First-principles data

With r2SCAN meta-GGA, we obtain for Th3P4-type Ti3N4 (space group I-43d) a shear modulus of elasticity of 50.1 GPa and an E-modulus of 135 GPa.
Calculations on FePd5As (space group P4/mmm) with r2SCAN meta-GGA yield a shear modulus of elasticity of 67 GPa and an E-modulus of 178 GPa.
With r2SCAN meta-GGA, we obtain for tetragonal KNb4O5F (space group P4/mmm, no. 123) a shear modulus of elasticity of 97 GPa and an E-modulus of 241 GPa.
Calculations on cubic Pa6GaSi (space group Fm-3m, no. 225) with r2SCAN meta-GGA yield a shear modulus of elasticity of 50 GPa and an E-modulus of 131 GPa.
With r2SCAN meta-GGA, we obtain for MgWB4 (space group P6/mmm) a shear modulus of elasticity of 198 GPa and an E-modulus of 457 GPa.
With r2SCAN+U, we obtain for triclinic MgV4O10 (space group P-1, no. 2) a shear modulus of elasticity of 51 GPa and an E-modulus of 125 GPa.
Calculations on monoclinic CoPd5Pb2Bi2Se4 (space group C2, no. 5) with r2SCAN meta-GGA yield a shear modulus of elasticity of 16 GPa and an E-modulus of 43 GPa.
Calculations on trigonal bismuth zinc titanate (Bi2ZnTiO6) (space group P312, no. 149) with r2SCAN+D4 yield a shear modulus of elasticity of 33 GPa and an E-modulus of 93 GPa.
With r2SCAN+rVV10, we obtain for tetragonal Cs4CuGaTe4 (space group P-42m, no. 111) a shear modulus of elasticity of 6 GPa and an E-modulus of 17 GPa.
With r2SCAN meta-GGA, we obtain for tetragonal Th4PaPt4Cd (space group P4/m, no. 83) a shear modulus of elasticity of 21.1 GPa and an E-modulus of 59.7 GPa.
Calculations on Ba3RuO6 (space group P21/c) with r2SCAN meta-GGA yield a shear modulus of elasticity of 19 GPa and an E-modulus of 54 GPa.
With r2SCAN meta-GGA, we obtain for fluorite hafnium dioxide a shear modulus of elasticity of 123 GPa and an E-modulus of 321 GPa. Experiment gives HfO2 (P21/c) a shear modulus of 109.2 GPa (powder, sonic resonance at room temperature). Experiment gives HfO2 (monoclinic, P21/c) a Young's modulus of 246 GPa (ceramic, 298 K).
With r2SCAN+U, we obtain for hexagonal CuFeSc2O5 (space group P-6m2, no. 187) a shear modulus of elasticity of 53 GPa and an E-modulus of 145 GPa.
With r2SCAN+U, we obtain for triclinic LiFe2TcO6 (space group P1, no. 1) a shear modulus of elasticity of 70 GPa and an E-modulus of 181 GPa.
Calculations on LiMoO2 (space group R-3m) with r2SCAN+U yield a shear modulus of elasticity of 44 GPa and an E-modulus of 116 GPa.
With r2SCAN meta-GGA, we obtain for Co5NiGe3 (space group Pnma) a shear modulus of elasticity of 78 GPa and an E-modulus of 206 GPa.